Relaxed structures from a DFT study of 3C-SiC (F-43m) with Zn on 3.12% of the C sites (1.5×10²¹ cm⁻³); periodic array of neutral dopants, at the undoped r2SCAN lattice

They can include metastable forms, forms that only their symmetry keeps from distorting, and reference structures, such as a clean host or a free molecule. Many lattices were held, and may come from another functional.

A doped cell (31 C, 32 Si and 1 Zn atoms, net moment 2 μB), relaxed in r2SCAN on the undoped crystal's lattice:
64
Lattice="8.7134 0 0 0 8.7134 0 0 0 8.7134" pbc="T T T"
Si 2.181 2.178 0.002
Si 6.521 2.193 0.006
Si 4.377 4.337 0.006
Si 0.003 4.352 0.002
Si 6.537 6.533 0.002
Si 4.363 8.711 0.002
Si 8.582 0.132 0.192
Si 2.316 6.398 0.188
C 5.445 1.091 1.092
C 3.275 3.262 1.091
C 7.623 3.269 1.092
C 5.453 5.44 1.091
C 1.101 1.144 1.154
C 1.084 5.389 1.151
C 3.325 7.631 1.15
C 7.571 7.614 1.154
Si 2.188 0.005 2.193
Si 6.51 0.003 2.204
Si 4.361 2.178 2.179
Si 8.711 2.204 2.204
Si 2.186 4.327 2.203
Si 6.537 4.353 2.179
Si 4.387 6.528 2.203
Si 8.709 6.526 2.193
C 3.28 1.096 3.272
C 7.618 1.096 3.267
C 1.092 3.266 3.269
C 5.449 3.265 3.269
C 3.28 5.435 3.266
C 7.619 5.435 3.272
C 1.093 7.622 3.269
C 5.449 7.622 3.269
Si 4.388 0.003 4.335
Si 8.71 0.004 4.345
Si 2.186 2.203 4.335
Si 8.712 4.327 4.335
Si 2.188 6.526 4.345
Si 6.511 6.528 4.335
Si 6.537 2.177 4.36
Si 4.361 4.353 4.359
C 1.084 1.142 5.387
C 5.453 1.091 5.447
C 3.275 3.269 5.447
C 7.623 3.261 5.447
C 1.101 5.387 5.386
C 5.445 5.439 5.447
C 3.327 7.613 5.386
C 7.573 7.63 5.387
Si 2.318 0.131 6.349
Si 8.583 6.396 6.348
Si 0.003 2.177 6.537
Si 4.377 2.193 6.532
Si 6.521 4.337 6.532
Si 2.181 4.352 6.536
Si 4.363 6.533 6.536
Si 6.537 8.711 6.537
C 3.301 1.117 7.621
C 7.597 1.117 7.631
C 1.092 3.265 7.626
C 5.449 3.266 7.626
C 3.3 5.414 7.63
C 7.597 5.413 7.621
Zn 1.089 7.625 7.626
C 5.449 7.622 7.626
